DFT results

With DFT (PBE), we obtain for C11b NbSi2 [I4/mmm] a cell volume per atom of 14.8 Å³ per atom. Experiment gives NbSi2 (P6222) a volume of 14.60 Å³/atom (diffraction).

Calculations on tetragonal intermetallic Mn3Ni9Ga4 [#123] (-1.6% (001) biaxial strain) with PET-OMat-S (machine-learned potential) yield a cell volume per atom of 11.8 Å³ per atom.

Calculations on 4H-zinc monosulfide [#186] (+0.75% (0001) biaxial strain) with PET-MAD-S 1.6 (machine-learned potential) yield a cell volume per atom of 19.8 Å³ per atom. Measurements on unstrained ZnS (4-layer polytype, P63mc) find a volume of 19.81 Å³/atom (diffraction).

With PET-MAD-S 1.6 (machine-learned potential), we obtain for Mo6C5 [C2/m] (-0.8% biaxial strain in the (001) plane) a cell volume per atom of 11.3 Å³ per atom.

Calculations on hexagonal InTaSe4 (indium tantalum selenide) [#187] with optB88-vdW yield a cell volume per atom of 24.3 Å³ per atom.

Calculations on 4H-SiC [P63mc] (-2% uniaxial strain along [11-20]) with DFT (PBEsol) yield a cell volume per atom of 10.2 Å³ per atom. When unstrained SiC (R3m) is measured, the volume is 10.33 Å³/atom (diffraction).

With PET-MAD-S 1.6 (machine-learned potential), we obtain for trigonal Al3ScB2N6 [#156] a cell volume per atom of 9.5 Å³ per atom.

With DFT-LDA, we obtain for L21 Ni2MnGe a cell volume per atom of 11.3 Å³ per atom.

Calculations on cubic strontium titanium trioxide [#221] with r2SCAN meta-GGA yield a cell volume per atom of 12.0 Å³ per atom. Measurements on SrTiO3 (Pm-3m) find a volume of 11.91 Å³/atom (diffraction).

With PET-MAD-S 1.6 (machine-learned potential), we obtain for Pd6AlBi [P4/mmm] (-1% uniaxial strain along [001]) a cell volume per atom of 15.9 Å³ per atom.

With r2SCAN+D4, we obtain for trigonal MgZnO2 (magnesium zinc oxide) [#156] a cell volume per atom of 11.7 Å³ per atom.

With DFT (PBEsol), we obtain for orthorhombic AuCuMg2Si2 (gold copper magnesium silicide) [#22] a cell volume per atom of 16.2 Å³ per atom.